First-principles data

1. gamma-MgH2 (Pbcn, orthorhombic), +2% biaxial strain in the (001) plane, other dimensions held: vdW-DF-cx directional harmonic mean hole mass ⟨1/m_h*⟩⁻¹ 1.087 m0, E_strain 2.576 meV/atom, mean biaxial stress (tension positive) 1.972 GPa
2. CeOS (F-43m): PBE atomic volume 19 Å^3/atom
3. Pt2Co3AgAl6 (P-3m1, trigonal): revPBE DOS within ~0.4 eV of E_F 0.477 states/eV per atom, spin polarization near the Fermi level -8.49 %, max. atomic spin moment m_s 1.038 Bohr magnetons
4. GeSi2O6 (C222, orthorhombic), +1.5% biaxial strain in the (001) plane: MACE-MPA-0+D3(BJ) (machine-learned potential) atomic volume 15 Å^3/atom
5. CsCu2Br3 (Cmcm): GLLB-SC directional harmonic mean hole mass ⟨1/m_h*⟩⁻¹ 1.405 m0
6. TlSbPF (R3m, rhombohedral): SevenNet-0 (machine-learned potential) (remark: doubtful: it includes the strain energy of another functional's geometry) E_f -0.8 eV atom⁻¹
7. HfZr3O8 (Amm2), -1% biaxial strain in the (001) plane: vdW-DF-cx CBM effective mass 0.85 m0
8. B2 CoFe (Pm-3m, cubic): AM05 (remark: doubtful) mean carrier speed at the Fermi energy 3.247 10⁵ m/s
9. zircon (ZrSiO4): rigid-ion Morse (force field) atomic volume 11 Å^3/atom [observed: volume 10.94 Å³/atom (diffraction)]
10. TiSiC2 (R3m, rhombohedral): PBE (remark: doubtful) CBM effective mass 0.81 m0
11. wurtzite ZnSe (P63mc), +0.8% uniaxial strain along [0001]: HSE06@PBE computed minimum direct band gap 2.104 eV [observed: ZnSe (P63mc): band gap 2.87 eV (at 15 K, by transmission spectroscopy, on a single crystal)]
12. Mg3Zn5O8 (Pm, monoclinic), +1% biaxial strain in the (001) plane: rigid-ion Morse (force field) atomic volume 12 Å^3/atom